Calculated properties

compound; symmetry; system; method; remark; result; lab value
Hg2Te3Zn; C2; -; GGA-PBE; -; lowest optical phonon at the zone centre (negative if imaginary) 23.12 cm⁻¹; -
K2O4W; C2/m; -; GGA-PBEsol; without LO-TO splitting; top optical phonon 925 cm⁻¹; highest zone-centre phonon = 927 cm⁻¹ (powder, Raman spectroscopy)
AlGa2N3; P3m1; P3m1-ordered, unlike-pair fraction 17%; GGA-PBEsol; -; "density 5.215 g/cm³; mean distance to the nearest neighbour 1.920 Å; lattice constant a 3.158 Å; lattice constant c 15.37 Å"; -
AgAl4Ni3; Cmmm; with the lattice vectors of Ni3AgZn4; GGA-PBEsol; -; density of states within about 0.2 eV of the Fermi level 0.331 states/eV per atom; -
ordered GaTe0.5S0.5; P-6m2; -1.5% equibiaxial strain in (0001); HSE; -; calculated band gap 0.70 eV; -
ordered Ba0.5Sr0.5TiO3; I4mm; uniaxially strained by +2% along [100], zero transverse strain; GGA-PBEsol; -; "mean distance to the nearest neighbour 2.090 Å; shortest distance from Ba to its first shell of neighbours 2.774 Å; longest distance from Ba to its first shell of neighbours 2.853 Å"; -
Fe2Mn2Ni5Pt; P4mm; uniaxially strained by -0.5% along [001]; PET-OMat-S (machine-learned potential); -; volume 12.1 Å³ per atom; -
AlLa2MnO6; P4/mmm; pressurized to 8 GPa; GGA-PBE; doubtful; largest spin moment on one atom 2.779 μB; -
dhcp Pd; P6_3/mmc; (0001) biaxial strain, ε∥ = +3%, ε⊥ = 0; PET-OMat-S (machine-learned potential); -; lowest optical phonon at the zone centre (negative if imaginary) 50.03 cm⁻¹; -
Al6CoNi3; P3m1; with the lattice vectors of Ru3CoAl6; GGA-PBE; -; calculated band gap 0.00 eV; -
Al2SnO5; P-1; +0.8% biaxial strain in the (001) plane; SevenNet-l3i5 (machine-learned potential); -; "energy relative to the unstrained cell 0.916 meV/atom; mean in-plane stress, positive in tension 1.664 GPa"; -
ordered Ge0.75Si0.25O2; R-3; -1% equibiaxial strain in (10-10); r²SCAN; -; volume 8.2 Å³ per atom; -